Calculated properties

1. YNbO4 (P2/c): SevenNet-l3i5 (machine-learned potential) K_0 140 GPa
2. ilmenite-type LiAsO3 (R-3), Sn substituting for As, 1 in 8: PBEsol cell spin magnetic moment 1 μ_B, largest atomic spin magnetic moment 0.091 μ_B
3. Ge₃Sb₂Se₃Te₃ (Cm): HSE06 theoretical band-gap energy 0.6 eV
4. W₂GeSi₃ (Fdd2), Sn_Si (next to 3 Ge, 2 Si and 5 W), 1 of 12 replaced: LDA ΔE_sub 1.9 eV
5. InAlAs2 (P3m1): PET-OMat-S (machine-learned potential) formation enthalpy -0.3 eV/atom
6. Si3Ge (P-4m2): rSCAN theoretical band-gap energy 0.6 eV
7. rhombohedral germanium(II) telluride: PBEsol mean atomic volume 27 Å³ per atom; vs experimental value: GeTe (Fm-3m): volume 27.27 Å³/atom (diffraction)
8. Mg₂Zn₅O₇ (R3m), Y_Mg (site 2 of 2), 1 of 6 replaced: r²SCAN theoretical width of the largest electronic gap close to E_F 1.083 eV, theoretical HOMO-LUMO energy gap ΔE_HL 0.000 eV
9. LuSc2N3 (P-3m1), (10-10) surface, 8.4 Å film: PBEsol surface formation energy 3.4 J/m²
10. Ta (Im-3m), Zr substituting for Ta, 1 in 32: PBE ΔE_sub 0.5 eV
11. GeS (germanium(II) sulfide) (R3m), Sb_S, 25% Sb doping, -3% biaxial strain in the (0001) plane: PBE cell length a 3.684 Å, average distance from the dopant site to its 3 nearest neighbors 2.743 Å, relative variation of the volume per atom 12.23 %
12. Si₂GeSn (P3m1): HSE06 theoretical width of the largest electronic gap close to E_F 0.397 eV, theoretical HOMO-LUMO energy gap ΔE_HL 0.397 eV
13. 6R-calcium disilicide, Al_Si (site 2 of 2), 1 of 16 replaced: PBEsol DOS near E_F (about ±0.4 eV) 0.232 states/eV per atom
14. V2TaMoC4 (C2/m), neutral Mo vacancy, 32-atom cell: PBEsol average outward relaxation of the first-neighbor shell around the defect -0.015 Å, maximum host-atom displacement Δr_max 0.109 Å
15. TiNb₂MoN₄ (P6̄m2), neutral v_N (next to 3 Mo and 3 Nb), 32-atom supercell, referenced to the pure elements: PBE formation energy E_f 2.5 eV
16. Tl2O (R-3m), sheet, 4 layers: rev-vdW-DF2 electron affinity 4.0 eV
17. Ru₄Cu₃Al₃ (C2/m): PBEsol formation enthalpy -0.1 eV/atom
18. orthorhombic arsenic: optB88-vdW mean atomic volume 25 Å³ per atom; vs experimental value: volume 22.13 Å³/atom (diffraction)
19. HfTiN₂ (P3m1): PBEsol cell length a 3.096 Å, unit-cell parameter c 15.01 Å
20. Ga₂TeSe, neutral Se_Te in a sheet, 36-site supercell: LDA (remark: doubtful) VBM depth below vacuum 5.8 eV
21. chalcopyrite silver aluminium diselenide (I4̄2d): PBEsol mean atomic volume 24 Å³ per atom; vs experimental value: volume 23.83 Å³/atom (diffraction)
22. As2Se3, sheet: PBEsol VBM depth below vacuum 5.5 eV
23. CsKAg2O2 (Immm): HSE06 theoretical band-gap energy 2.9 eV
24. CdMnSeTe (R3m): PBEsol (remark: not the ground state) C44 11.75 GPa, largest atomic spin magnetic moment 4.197 μ_B
25. Hf (hafnium metal) (Cmcm), +0.75% biaxial strain in the (101̄0) plane: vdW-DF-cx DOS near E_F (about ±0.4 eV) 0.885 states/eV per atom
26. Mo6IrAu (Pm-3): PBE (remark: doubtful: the average over energy may be far from the value at the Fermi level itself, and can even change the other way) DOS near E_F (about ±0.4 eV) 1.037 states/eV per atom
27. WMoAl10 (P312), Sn substituting for Al (site 3 of 5), 1 in 30: PBEsol DOS near E_F (about ±0.4 eV) 0.205 states/eV per atom
28. NaSrIn3P4 (P-43m), Mg substituting for Na, 1 in 4: PBE ΔE_sub -0.9 eV
29. (112̄0)-oriented SrCu₂Ga surface (R3̄m), 6.3 Å thick layer: PBE+D4 (remark: doubtful: it includes the strain energy of another functional's geometry) surface formation energy 1.1 J/m²
30. (100)-oriented face-centered tetragonal indium metal surface, 15.4 Å thick layer: r2SCAN+D4 (remark: doubtful: it includes the strain energy of another functional's geometry) surface formation energy 0.5 J/m²; vs experimental value: In (I4/mmm): mean surface energy 0.674 J/m² (high temperature, near melting point)
31. CoCu3 (Pm-3m): AM05 (remark: doubtful) DOS near E_F (about ±0.4 eV) 1.109 states/eV per atom, spin polarization near the Fermi level -71.95 %
32. PbGe₃ (P4̄m2): PBEsol DOS near E_F (about ±0.4 eV) 0.136 states/eV per atom